DFT results

Crystal; Space group; Case; Method; Remark; Result; experiment
Cu6As4S9; P1; -; DFT (r2SCAN); -; clamped-ion permittivity ε∞ computed with the r2SCAN functional 12.61; -
TaFeGe; Pnma; -; DFT (r2SCAN); -; bulk elastic modulus 185 GPa; -
wurtzite ZnTe; P63mc; -; hybrid DFT (HSE06); -; "smallest HSE06 direct gap between the first and second conduction bands near the band edge (up to 5 eV) 0.06 eV; HSE06 max(m*_DOS,e, m*_DOS,h) 0.452 mₑ"; -
Na2LiUO4; I4/mmm; -; DFT (r2SCAN); -; V/N 13 A^3/atom; -
Sr2V3O9(010) surface; Cc; -; DFT (r2SCAN); -; specific surface energy 0.8 J m-2; -
Na7Tl; Fm-3m; -; DFT (r2SCAN); -; "density 2.28 g cm⁻³; decomposition energy (negative if stable) 25 meV atom⁻¹; crystal binding energy relative to isolated atoms 1.23 eV per atom; N(EF) 0.36 per eV per atom"; -
K2ZnS2(130) surface; Ibam; -; DFT (r2SCAN); -; specific surface energy 0.3 J m-2; -
inverse spinel magnesium indium sulfide; Imma; -; DFT (r2SCAN); -; formation energy -1.0 eV per atom; -
Zr5C4O; R-3m; (0001) surface; DFT (r2SCAN); -; specific surface energy 1.2 J m-2; -
RbLaSe4; P4/nbm; -; r2SCAN+rVV10; -; "electron Fröhlich coupling constant α 1.34; large electron polaron binding energy 25.9 meV; electron large-polaron effective mass 0.642 mₑ; dimensionless Fröhlich parameter α (holes) 1.55; Eb of the large hole polaron 29.8 meV; large-polaron mass m_pol (holes) 0.862 mₑ"; -
InSe; P63mc; -; r2SCAN+rVV10; -; formation energy -0.7 eV per atom; InSe (phase not stated): formation enthalpy = -28 kcal/mol (298 K)
Ba2La4CuPtO10; Cmmm; -; r2SCAN+U; the magnetic order is undecided; total magnetic moment per atom 0.1 μB per atom; -
KZn4P3; R-3m; -; strained cells' stresses (r2SCAN+rVV10); -; longitudinal elastic modulus (AMSET input) 108 GPa; -
Sr6ScGa(BO3)6; R-3; -; DFT (r2SCAN); -; "density 4.33 g cm⁻³; decomposition energy (negative if stable) -11 meV atom⁻¹; crystal binding energy relative to isolated atoms 6.35 eV per atom"; -
ScAgIn2; P4/mmm; -; r2SCAN, from the optical spectrum; -; intraband plasma frequency 5.75 eV; -
CdZn3S4; I-42m; temperature: 900, bands: hse06, carriers: holes, doping: 19; AMSET without the carriers' screening of phonons (r2SCAN's bands fitted to HSE06's, with spin-orbit coupling); -; "μh (AMSET, 900 K) 6 cm²/(V s); hole drift mobility along the second-best axis at T = 900 K from AMSET 6 cm²/(V s); Fröhlich scattering fraction for holes in the impurity-free crystal at 900 K 93 %; hole POP scattering rate at 900 K (undoped crystal) 308.3 per ps; hole drift mobility μ computed using AMSET at a carrier density of 10¹⁹ cm⁻³ and 900 K 5 cm²/(V s); AMSET electrical conductivity at 900 K for a hole concentration of 10¹⁹ cm⁻³ 9 S/cm"; -
aluminum arsenite; R-3; -; r2SCAN+rVV10, without spin-orbit coupling, averaged at 300 K, over all directions; -; average hole effective mass 1.24 mₑ; -
CaZn3O4; Cm; -; DFT (r2SCAN); -; V/N 13 A^3/atom; -
Sr3SbBr3; Pm-3m; -; hybrid DFT (HSE06); -; theoretical lowest direct bandgap 2.24 eV; -
CaIrO3; Cmcm; -; DFT (r2SCAN); -; "G-modulus 83 GPa; Young's modulus 215 GPa"; -
Ba2Zn; I4/mmm; -; linear response in r2SCAN; -; electron-phonon coupling parameter λel-ph 0.49; -
PtIn6Ga2O8; Fm-3m; -; DFT (r2SCAN); -; theoretical VBM–CBM gap 1.0 eV; -
1T-molybdenum disulphide; P-3m1; -; optB86b-vdW; -; total magnetic moment per atom 0.0 μB per atom; -
Fe2CuGe2(201) surface; Pnma; -; DFT (r2SCAN); -; work function 4.7 eV; -
Hf6RePb2; P-62m; -; r2SCAN+rVV10; -; total magnetic moment per atom 0.0 μB per atom; -
As2SeS2(01-15) surface; R-3m; -; r2SCAN+rVV10; perhaps lowered by a distortion; specific surface energy 0.2 J m-2; -
GaAl4Sb5; Imm2; -; DFT (r2SCAN); -; total magnetic moment per atom 0.0 μB per atom; -
alpha-copper indium diselenide; -; -; r2SCAN+rVV10; -; V/N 24 A^3/atom; volume = 24.29 Å³/atom (diffraction)
Ca7Tl3O2; Cmmm; (100) surface; r2SCAN+rVV10; -; work function 3.1 eV; -
MnSnF4; P-1; -; r2SCAN+U; -; "density 4.73 g cm⁻³; decomposition energy (negative if stable) 18 meV atom⁻¹"; -
Sc5SiS4(001) surface; I4/m; -; DFT (r2SCAN); -; specific surface energy 0.7 J m-2; -
In5SnSb3Te; P1; -; hybrid DFT (HSE06); k-mesh untested; "lattice thermal conductivity along the a axis at 300 K from the Boltzmann transport equation with HSE06 5.91 W m-1 K-1; phononic thermal conductivity κph parallel to the crystallographic b axis at 300 K from the BTE at the HSE06 level 5.97 W m-1 K-1; c-axis κl at T = 300 K obtained by solving the BTE at the HSE06 level 5.91 W m-1 K-1; isotropic average of κl at 300 K in the absence of isotopic disorder (HSE06 Boltzmann transport calculation) 5.97 W m-1 K-1; maximum directional lattice thermal conductivity κ_lat at T = 300 K (BTE with HSE06 force constants) 6.02 W m-1 K-1"; -